* monoclinic Rb₂PbBr₄ (#12): rev-vdW-DF2 (remark: doubtful: it includes the strain energy of another functional's geometry) energy of formation -1.6 eV per atom
* LaAgW2O8 (I-4), +1.5% uniaxial strain along [110]: MACE-MPA-0 (machine-learned potential) volume 15 Å³ per atom
* tetragonal Ti₂Nb₂WRu₃ (#99): SevenNet-0 (machine-learned potential) (remark: without LO-TO splitting) top optical phonon 250 cm⁻¹
* FeNiAl2 (P4/mmm): r²SCAN (remark: doubtful: differences from other cells or methods may come from unequal k-meshes, smearings or other settings; without LO-TO splitting) top optical phonon 405 cm⁻¹
* orthorhombic ordered Ba₀.₅Ca₀.₅Mg₂Bi₂ (#67): r²SCAN computed smallest direct gap 0.551 eV
* K2CN2 (I4/mmm): HSE computed smallest direct gap 3.216 eV
* tetragonal Na₂ZnSnSe₄ (#121): HSE mean electron mass 0.21 electron masses
* orthorhombic YSc₃In₂N₆ (#38), -3.6% biaxial strain in the (001) plane, other dimensions held: vdW-DF-cx computed smallest direct gap 0.742 eV
* rhombohedral PdCo₂Si₄ (#166): MACE-MPA-0 (machine-learned potential) shear modulus (Hill average) 54.52 GPa, Young's modulus (Hill average) 145.9 GPa, elastic constant C11 194.5 GPa, elastic constant C12 130.9 GPa, elastic constant C13 96.43 GPa, elastic constant C33 334.0 GPa
* Sn3SiO8 (I-42m): r²SCAN mean electron mass 0.22 electron masses
* orthorhombic TaMo₆ (#69): HSE volume 16 Å³ per atom
* AgCuHgPbS4 (I-4): PET-OMAD-S (machine-learned potential) (remark: without LO-TO splitting) top optical phonon 284 cm⁻¹
* monoclinic C₁₆H₁₁BrO (#14), at 3 GPa: HSE06+D3 computed band gap 2.5 eV
* orthorhombic Bi₂Te₃ (dibismuth tritelluride) (#43), +2% biaxial strain in the (100) plane, other dimensions held: GGA-PBEsol mean distance to the nearest neighbour 3.040 Å, shortest distance from Bi to its first shell of neighbours 3.002 Å, longest distance from Bi to its first shell of neighbours 3.360 Å
* MnP-type molybdenum monoarsenide (#62), -1% biaxial strain in the (001) plane: HSE volume 16 Å³ per atom
* Co4Cu5Ni (P2/m), -0.8% uniaxial strain along [100]: EAM (force field) volume 11 Å³ per atom
* hexagonal Hf₄AlC₂As (#187): MACE-MPA-0 (machine-learned potential) (remark: without LO-TO splitting) top optical phonon 437 cm⁻¹
* cubic NaYCo₄O₈ (#216), -1% biaxial strain in the (001) plane: r²SCAN (remark: doubtful) hole mass (harmonic mean over directions) 6.706 m_e
* Na2TlPTe4 (I-42m): GGA-PBEsol (remark: doubtful: it relaxed to a cell whose proportions differ from the given one's by over 8%) mean electron mass 0.38 electron masses
* triclinic Li₂SnI₄ (#2), C2/m order: GGA-PBEsol volume 33 Å³ per atom
* rhombohedral YCuO₃ (#167): PBEsol+U density of states within about 0.2 eV of the Fermi level 0.251 states/eV per atom
* orthorhombic ordered Sn₀.₂₅Ge₀.₁₂₅Si₀.₆₂₅ (#46): MS1 mean electron mass 0.19 electron masses
* TlInZn2Bi2 (Cm): DFT-LDA computed band gap 0.0 eV
* tetragonal Hf₂Ir₂Co₂InPb (#115): PET-OMat-S (machine-learned potential) elastic constant C44 79.72 GPa, Poisson's ratio (Hill average) 0.329, longitudinal speed of sound in a polycrystal 4.069 km/s, transverse speed of sound in a polycrystal 2.055 km/s, elastic Debye temperature 267.1 K
* wurtzite ZnTe (P63mc), -0.8% biaxial strain in the (10-10) plane: DFT-LDA hole mass (harmonic mean over directions) 0.203 m_e [experimental value: unstrained ZnTe (zincblende, F-43m): hole mass = 0.65 m_e]
* orthorhombic ordered Mg₀.₅Hg₀.₅Te (#31): vdW-DF2 mean electron mass 0.06 electron masses
* tetragonal In₂BAl₂P₅ (#119): GGA-PBEsol transverse speed of sound in a polycrystal 3.395 km/s, elastic Debye temperature 413.7 K
* NaSbS2 (C2/m): PET-OMAD-S (machine-learned potential) volume 23 Å³ per atom [experimental value: NaSbS2 (P-1): volume = 23.95 Å³/atom (diffraction)]
* tetragonal Cs₂PtF₅ (#123): PET-MAD-S 1.6 (machine-learned potential) (remark: without LO-TO splitting) top optical phonon 532 cm⁻¹
* monoclinic Mg₂CdO₃ (#10): rSCAN onset of strong absorption (10 per μm) 3.930 eV, reflectance at 589 nm 10.54 %, refractive index at 589 nm 1.961, extinction coefficient at 589 nm 0.000, refractive index at 193 nm 2.012, extinction coefficient at 193 nm 0.668
* orthorhombic Ti₃Co₅ (#65): GGA-PBEsol energy of formation -0.4 eV per atom
* orthorhombic Fe₃Co₄Ni₅ (#25), +1.5% biaxial strain in the (001) plane: EAM (force field) volume 11 Å³ per atom